PBEsol predicts that SnSi₆C (#6) has a volume per atom of 18.3 Å³ per atom.
r2SCAN gives cubic dicalcium stannide (#225) (uniaxial [001] strain of -2%) a volume per atom of 35.4 Å³ per atom.
MACE-MPA-0 (machine-learned potential) gives BaZrAs2O8 (C2/m) a volume per atom of 17.0 Å³ per atom.
HSE06 gives In₂AlAsSb₂ (#156) a volume per atom of 30.8 Å³ per atom.
PBEsol gives ScGa2 (P6/mmm) a volume per atom of 17.1 Å³ per atom. In the lab, ScGa2 (Imma) shows a volume of 18.06 Å³/atom (diffraction).
PET-OMat-S (machine-learned potential) predicts that Pd₄Pt (#69) has a volume per atom of 15.3 Å³ per atom.
PET-OMAD-S (machine-learned potential) predicts that Ta₃W₅ (#25) has a volume per atom of 16.6 Å³ per atom.
MACE-MPA-0 (machine-learned potential) gives NbWMo2 (P4/mmm) a volume per atom of 16.4 Å³ per atom.
mBEEF gives zinc-blende ZnO (uniaxial [110] strain of -0.8%) a volume per atom of 12.2 Å³ per atom. When unstrained ZnO (P63mc) is measured, the volume is 11.80 Å³/atom (diffraction).
r2SCAN gives Ni₂CuAl₃ (#65) (under 5 GPa pressure) a volume per atom of 11.7 Å³ per atom.
HSE06 predicts that ordered Zr₀.₇₅Ti₀.₂₅O₂ (#215) has a volume per atom of 10.8 Å³ per atom.
r2SCAN+rVV10 gives Ti2VSn (P4/mmm) a volume per atom of 16.8 Å³ per atom.
PBEsol predicts that Nb₄V₂C₃ (#157) has a volume per atom of 12.8 Å³ per atom.
PBEsol predicts that Hf2Ge (I4/mcm) (+0.5% uniaxial strain along [110]) has a volume per atom of 18.8 Å³ per atom.
LDA gives CsKPdH₂ (#107) a volume per atom of 21.8 Å³ per atom.
PET-OMat-S (machine-learned potential) gives LiNbPtHg (#216) a volume per atom of 16.5 Å³ per atom.
MACE-MPA-0 (machine-learned potential) gives Li₂TaBiO₆ (#146) ((0001) in-plane biaxial strain of +1.5%) a volume per atom of 11.8 Å³ per atom.
PBEsol gives CaAs₂ (#11) a volume per atom of 22.1 Å³ per atom.
LDA predicts that KCs₂F₃ (#139) (remark: doubtful: it relaxed to a cell whose proportions differ from the given one's by over 8%) has a volume per atom of 26.7 Å³ per atom.
HSE06 gives Zr₄RuCu (#65) ((100) in-plane biaxial strain of -0.5%) a volume per atom of 19.0 Å³ per atom.
PBEsol predicts that InGaAl₂P₄ (#38) has a volume per atom of 21.5 Å³ per atom.
r2SCAN gives ZnCu7 (Fm-3m) a volume per atom of 11.7 Å³ per atom.
r2SCAN predicts that TaGa (#11) has a volume per atom of 16.2 Å³ per atom.
r2SCAN gives Mo₂Ru (#227) a volume per atom of 15.5 Å³ per atom.
MACE-MPA-0 (machine-learned potential) predicts that CsMgAuSe₂ (#67) has a volume per atom of 32.0 Å³ per atom.
BEEF-vdW predicts that cubic boron arsenide has a volume per atom of 14.1 Å³ per atom. In the lab, it shows a volume of 13.63 Å³/atom (diffraction).
HSE06 gives ScZrSnC (#186) a volume per atom of 18.0 Å³ per atom.
r2SCAN+D4 predicts that AlSiS3 (P-31m) has a volume per atom of 19.6 Å³ per atom.
SG4 predicts that HgCu4 (I4/m) (+1% uniaxial strain along [110]) has a volume per atom of 13.2 Å³ per atom.
PET-OMAD-S+D3(BJ) (machine-learned potential) gives 4H-silicon carbide (uniaxial [112̄0] strain of +0.8%) a volume per atom of 10.2 Å³ per atom. When unstrained SiC (R3m) is measured, the volume is 10.36 Å³/atom (diffraction).
r2SCAN+SOC predicts that Ti₂TaW₅ (#12) has a volume per atom of 16.1 Å³ per atom.
PBEsol predicts that ZnPt₂Si₂ (#12) has a volume per atom of 15.9 Å³ per atom.